DFT results

Task: estimate the PET-OMat-S (machine-learned potential) result for HfTaNb in I4mm, tetragonal.
Answer: lowest optical phonon frequency at Γ (imaginary shown as negative) 105.6 1/cm

Task: estimate the DFT-LDA result for Li₂CS₃ in P2₁/m, monoclinic (remark: doubtful: it includes the strain energy of another functional's geometry).
Answer: E_f -0.53 eV per atom

Q: What does EAM (force field) give for Ta2NiAl3 in R-3m (remark: doubtful: it relaxed to a cell whose proportions differ from the given one's by over 8%)?
A: The lowest optical phonon frequency at Γ (imaginary shown as negative) is -49.16 1/cm.

Task: estimate the DFT (PBEsol) result for AuAsTe₄ in C2/m, monoclinic (uniaxial [100] strain of +1.5%, laterally clamped) (remark: without LO-TO splitting).
Answer: highest-frequency Γ mode without LO–TO splitting 153 1/cm

Task: estimate the r2SCAN meta-GGA result for AuSO₄ in I4̄, tetragonal (remark: doubtful).
Answer: lattice parameter c 4.457 Å

Q: What does r2SCANh give for AuAlS2 in R-3m?
A: The computed bandgap is 2.58 eV.

Q: What does DFT (PBEsol) give for ordered AlAs₀.₆Sb₀.₄ in Imm2, orthorhombic (remark: without LO-TO splitting)?
A: The highest-frequency Γ mode without LO–TO splitting is 351 1/cm.

Q: What does OFR2 give for Cu₂MgGeSSe₃ in Cm, monoclinic (pressure: 2 GPa)?
A: The volume per atom is 20.8 Å³ per atom.

Q: What does vdW-DF3-opt1 give for SnPb2O4 in P1?
A: The volume per atom is 17.7 Å³ per atom.

Task: estimate the r2SCAN meta-GGA result for Cr₆AlGaN₂ in Fm3̄m, cubic.
Answer: volume per atom 10.9 Å³ per atom

Task: estimate the PET-OMat-S (machine-learned potential) result for ordered HfTe₁.₅Se₀.₅ in Cm, monoclinic (remark: doubtful: it includes the strain energy of another functional's geometry).
Answer: E_f -0.95 eV per atom

Task: estimate the optB86b-vdW result for ordered GaP₀.₂₅Sb₀.₇₅ in R3m, rhombohedral (remark: doubtful: it includes the strain energy of another functional's geometry).
Answer: E_f -0.14 eV per atom

Task: estimate the HSE06 hybrid DFT result for V₄Au in I4/m, tetragonal (remark: without LO-TO splitting).
Answer: highest-frequency Γ mode without LO–TO splitting 285 1/cm

Q: What does DFT-LDA give for CaIn4BiSb in Cm?
A: The computed bandgap is 0.00 eV.

Task: estimate the HISS+SOC result for Mg3Hg2ZnS6 in P3m1 (on the lattice of Cd3Hg2ZnS6).
Answer: computed minimum direct band gap 1.948 eV

Task: estimate the HSE06 hybrid DFT result for CoBr₃ in C2/m, monoclinic (in the RhBr₃ lattice).
Answer: computed bandgap 2.45 eV

Task: estimate the r2SCAN+D3(BJ)-ATM result for Al6PAs5 in P-4m2.
Answer: volume per atom 22.2 Å³ per atom

Q: What does r2SCAN+SOC give for Ti₄ZnC₂S in P6̄m2, hexagonal (in the V₄ZnC₂S lattice)?
A: The N(E) within ~0.2 eV of EF is 0.486 states/eV per atom.

Q: What does HISS give for NiZrF₆ in R3̄, rhombohedral?
A: The maximum atom-resolved spin moment is 1.834 μB.

Task: estimate the r2SCAN meta-GGA result for Cs₂KMoCl₆ in Fm3̄m, cubic.
Answer: volume per atom 31.8 Å³ per atom

Task: estimate the HSE06 hybrid DFT result for Hg₅S₃SeTe in R3m, rhombohedral.
Answer: volume per atom 28.4 Å³ per atom

Q: What does DFT (PBEsol) give for AgC₂N₃ in Pnma, orthorhombic (under uniaxial strain of -3% in the [001] direction)?
A: The volume per atom is 15.2 Å³ per atom.
Measurements on unstrained AgC2N3 (Pnma) find a volume of 14.53 Å³/atom (diffraction).

Task: estimate the r2SCAN meta-GGA result for WPtRu in P4/nmm, tetragonal.
Answer: E_f -0.07 eV per atom

Q: What does HSE06 hybrid DFT give for V5Ge in Cmmm (at 15 GPa)?
A: The N(E) within ~0.2 eV of EF is 0.492 states/eV per atom.

Q: What does DFT (PBEsol) give for CsRbK₂CdAs₂ in R3m, rhombohedral?
A: The E_f is -0.39 eV per atom.

Q: What does DFT-LDA give for ordered Sn₀.₈₇₅Si₀.₁₂₅ in I4̄2m, tetragonal?
A: The E_f is 0.14 eV per atom.

Q: What does r2SCAN meta-GGA give for In₄Ga₂P₃Bi₃ in Pmm2, orthorhombic?
A: The N(E) within ~0.4 eV of EF is 0.091 states/eV per atom.

Q: What does DFT (PBEsol) give for Ag₂SiSe₃ in P2₁/c, monoclinic (in the Ag₂SiS₃ lattice) (remark: doubtful)?
A: The static relative permittivity is 13.8.

Q: What does DFT (PBEsol) give for Cs₂KAc₃Te₆ in C2/m, monoclinic?
A: The lowest optical phonon frequency at Γ (imaginary shown as negative) is 41.10 1/cm, the relative permittivity εr (electronic contribution, averaged over directions) is 5.868 and the orientationally averaged refractive index in the long-wavelength limit is 2.422.

Task: estimate the TM result for Pt₄Si in I4/m, tetragonal.
Answer: N(E) within ~0.2 eV of EF 0.841 states/eV per atom

Task: estimate the PET-OMat-S (machine-learned potential) result for TiV₂CN₂ in P3m1, trigonal.
Answer: E_f -0.93 eV per atom

Task: estimate the r2SCAN+D3(BJ) result for Zr₃SSe₅ in P3m1, trigonal.
Answer: E_f -1.63 eV per atom